Simulation summary

AuMoZr₂ [Fm-3m], at the lattice parameters of Ti₂MoAu by DFT (PBEsol) → resistivity ρ at 300 K 15.4 uOhm cm
Al₇Ag [Pmmm] by HSE06 hybrid DFT → volume 16.5 Å³ per atom
AlCd₂LiS₄ [I-42m] by PET-OMat-S+D3(BJ) (machine-learned potential) → volume 22.1 Å³ per atom
SnZrS₂Te₂ [P3m1] by rVV10 → lowest zone-centre optic mode frequency (negative when imaginary) 21.19 cm^-1
KSnFI2 [P21/m], +3% biaxial strain in the (001) plane by rVV10 → lowest zone-centre optic mode frequency (negative when imaginary) 32.95 cm^-1
LiSrCuF6 [P312], +2.25% uniaxial strain along [1-100] by DFT (PBEsol) → volume 13.2 Å³ per atom
Sr3AlO [Pm-3m] by N12 → electronic density of states near the Fermi level (within about 0.4 eV) 0.676 states/eV per atom
Sc₂GeTe [P6₃/mmc], [11-20] axis strained uniaxially by +1.2% by DFT (PBEsol) → electronic density of states near the Fermi level (within about 0.2 eV) 0.226 states/eV per atom, E_strained − E_unstrained 0.879 meV per atom, uniaxial stress (tension positive) 1.061 GPa
YNbO₄ (yttrium niobate) [P2/c] by HSE06 hybrid DFT → calculated band gap 5.05 eV; vs expt.: YNbO4 (monoclinic fergusonite, C2/c): band gap 4.55 eV (powder, UV-vis diffuse reflectance)
Na5H4F [R-3m] by DFT (PBEsol) → bulk modulus 28 GPa
AgCs₂Cl₇ [I4/mmm] by TM → volume 29.6 Å³ per atom
In₂BaSe₄ [I422] by r2SCAN+SOC (remark: doubtful) → conduction-band effective mass 0.35 m₀
ZrLaN₂I [P2₁/m], pressure: 2 GPa by HSE06 hybrid DFT → volume 22.8 Å³ per atom
HfPtGe [P63mc] by r2SCAN meta-GGA → electronic density of states near the Fermi level (within about 0.2 eV) 0.234 states/eV per atom, E − E(F-43m) 120.5 meV per atom
Au₃Nb [P4/mmm] by PET-MAD-S 1.6 (machine-learned potential) → lowest zone-centre optic mode frequency (negative when imaginary) 50.25 cm^-1
CuSrP [P-6m2] by DFT-LDA → electronic density of states near the Fermi level (within about 0.2 eV) 0.274 states/eV per atom, average electron speed at the Fermi level 3.412 10⁵ m/s
HfO₂ (hafnium oxide) [Pmn2₁] by HSE06+BSE → lowest direct exciton binding energy 0.771 eV, photon energy of the first optically allowed exciton resonance 5.208 eV, n_BSE(589 nm) 2.175; vs expt.: HfO2 (phase not stated): refractive index 1.95 (infrared)
Ru₃Ta [P6₃/mmc] by r2SCAN meta-GGA → volume 14.5 Å³ per atom
RuInTlH₆ [P312] by r2SCAN meta-GGA → second-order elastic constant C33 51.38 GPa, second-order elastic constant C44 12.94 GPa, Hill-averaged Poisson ratio 0.319, aggregate compressional wave velocity VP 3.338 km/s, polycrystalline shear wave velocity 1.722 km/s, θD from elastic constants 246.4 K
Sc2S2Se [Immm], +1% uniaxial strain along [001] by r2SCAN meta-GGA → calculated lowest direct bandgap 1.952 eV
kotulskite (palladium monotelluride) [P6₃/mmc] by WC → electronic density of states near the Fermi level (within about 0.2 eV) 0.524 states/eV per atom, average electron speed at the Fermi level 5.736 10⁵ m/s
Al₂BeTe₃Se [P1], [100] axis strained uniaxially by -3% by r2SCAN meta-GGA → ε(0) 9.0
Cs3RbTeHI [I4mm] by PET-MAD-S 1.6+D3(BJ) (machine-learned potential) → G_VRH 6.40 GPa, Hill-averaged Young's modulus 16.26 GPa, second-order elastic constant C11 21.07 GPa, second-order elastic constant C12 4.42 GPa, second-order elastic constant C13 7.66 GPa, second-order elastic constant C33 26.10 GPa
Ru₃Mo [Pm-3m] by r2SCAN-L → volume 14.3 Å³ per atom
Hg₃CdSTe₃ [Amm2], biaxially strained by +0.8% in the (001) plane by GAM → E_strained − E_unstrained 0.354 meV per atom, mean in-plane stress σ∥ (positive = tensile) 0.251 GPa
alpha-IrV, [100] axis strained uniaxially by -1% by HSEsol → volume 13.1 Å³ per atom; vs expt.: unstrained IrV (Cmmm): volume 13.67 Å³/atom (diffraction)
B₂NP [R3m], biaxially strained by +1.5% in the (0001) plane by r2SCAN meta-GGA (remark: without LO-TO splitting) → highest Γ-point phonon frequency 1096 cm^-1
IrCrS [Cmcm] by vdW-DF2 (remark: without LO-TO splitting) → highest Γ-point phonon frequency 328 cm^-1
Mn₂P (dimanganese phosphide) [I4/mcm], +2.4% [001]/[110] shear strain by PET-OMAD-S (machine-learned potential) → E_strained − E_unstrained 2.208 meV per atom, shear stress 2.923 GPa
AlGaNAs [P222₁], (010) plane strained biaxially by +2%, remaining dimensions unchanged by DFT (PBEsol) (remark: doubtful: the average over energy may be far from the value at the Fermi level itself, and can even change the other way) → electronic density of states near the Fermi level (within about 0.2 eV) 0.184 states/eV per atom
BeKSb [P-6m2] by r2SCAN meta-GGA → lattice constant a 4.215 angstrom, lattice parameter c 5.432 angstrom, ρ 3.375 g/cm3, mean distance to the closest neighbouring atom 2.838 angstrom
Zn₂MgTe₃ [P-4m2] by DFT (PBEsol) → lowest zone-centre optic mode frequency (negative when imaginary) 32.20 cm^-1, isotropic average of the lattice thermal conductivity tensor at 300 K 8.626 W m-1 K-1, κL perpendicular to c at 300 K 9.786 W m-1 K-1, κl,avg (300 K, no isotope scattering) 8.881 W m-1 K-1